Calculated properties

trigonal RbScGeCl6 in P312 (-1.5% biaxial strain parallel to (10-10)) was studied in DSH, where its calculated minimum direct band gap equals 6.300 eV.

Within r2SCAN+D3(BJ), rhombohedral PdO2 (palladium dioxide) in R-3m (at the lattice parameters of NiO2) is found to have a calculated minimum direct band gap of 1.616 eV.

Within hybrid DFT (HSE06), YCuSnSe2S in Cc (+1.2% biaxial strain in the (100) plane) is found to have a calculated minimum direct band gap of 2.236 eV.

Within DFT-LDA, rhombohedral CaMgAsCl in R-3m is found to have a calculated minimum direct band gap of 2.289 eV.

Within hybrid DFT (HSE06), orthorhombic KAuO2 (potassium aurate) in Cmcm is found to have a calculated minimum direct band gap of 3.665 eV.

Ca2MgO3 in P-3m1 was studied in hybrid DFT (HSE06), where its calculated minimum direct band gap equals 6.005 eV.

Within hybrid DFT (HSE06), CdZn3O4 in R3m is found to have a calculated minimum direct band gap of 1.673 eV. Measurements on CdZn3O4 (alloy, P63mc) find a band gap of 2.46 eV (film, near-band-edge luminescence).

tetragonal AgMg2AlO4 in I-42m was studied in hybrid DFT (HSE06), where its calculated minimum direct band gap equals 3.546 eV and its hole effective mass (harmonic mean over directions) equals 1.815 m₀.

tetragonal Fr5CuO2S in P4/mmm was studied in hybrid DFT (HSE06), where its calculated minimum direct band gap equals 1.609 eV.

cubic NbIrPb in F-43m (at the lattice parameters of NbIrSn) was studied in hybrid DFT (HSE06), where its calculated minimum direct band gap equals 1.974 eV.

Within hybrid DFT (HSE06), rhombohedral Ga4Al3P3Sb4 in R3m is found to have a calculated minimum direct band gap of 0.188 eV.

tetragonal Cs2Li4Br5Cl in I-42m (at p = 1.5 GPa) was studied in r2SCAN0, where its calculated minimum direct band gap equals 7.206 eV.

Within GW (G0W0@HSE06), SrCaAuAs in F-43m (on the lattice of SrCaAuSb) is found to have a calculated minimum direct band gap of 0.714 eV.

Within evGW0@r2SCAN, Al2BP2As in P3m1 (-1.5% biaxial strain in the (10-10) plane, other dimensions held) is found to have a calculated minimum direct band gap of 2.353 eV.

InAl2NP2 in I-4m2 (-3% uniaxial strain along [001]) was studied in DFT-LDA, where its calculated minimum direct band gap equals 0.452 eV.

Within hybrid DFT (HSE06), orthorhombic RbCa2Cl5 in Immm (at p = 1.5 GPa) is found to have a calculated minimum direct band gap of 6.341 eV.

Within DD-r2SCANH, YO2 in C2/m (on the lattice of LuO2) is found to have a calculated minimum direct band gap of 7.215 eV.

Within HLE16, Ga3Al5Sb8 in R3m is found to have a calculated minimum direct band gap of 0.591 eV.

orthorhombic ordered BaS0.25Se0.75 in Cmmm (+2.4% biaxial strain parallel to (100)) was studied in B1WC, where its calculated minimum direct band gap equals 2.897 eV.

Within BEEF-vdW, monoclinic Hf2ZrTiS4Se4 in C2/m is found to have a calculated minimum direct band gap of 0.281 eV.

Within hybrid DFT (HSE06), B3 magnesium selenide (under biaxial strain of +2.4% in the (111) plane, other dimensions fixed) is found to have a calculated minimum direct band gap of 3.313 eV. Experiment gives unstrained MgSe (zincblende, F-43m) a band gap of 4.0 eV.

Within HSE06+D3(BJ), orthorhombic ScAt3 in Cmcm is found to have a calculated minimum direct band gap of 2.052 eV, an isotropic shear modulus μ (Hill approximation) of 11.10 GPa, a Hill-averaged Young's modulus of 27.69 GPa and a ν (Hill average) of 0.247.

Within TM, rhombohedral LuScB2O6 in R-3 (at the lattice parameters of LuAlB2O6) is found to have a calculated minimum direct band gap of 4.897 eV.

Within hybrid DFT (HSE06), cubic K2TiF6 (potassium fluorotitanate) in Fm-3m is found to have a calculated minimum direct band gap of 7.331 eV and a median photon energy hν for optical transitions of 14.11 eV.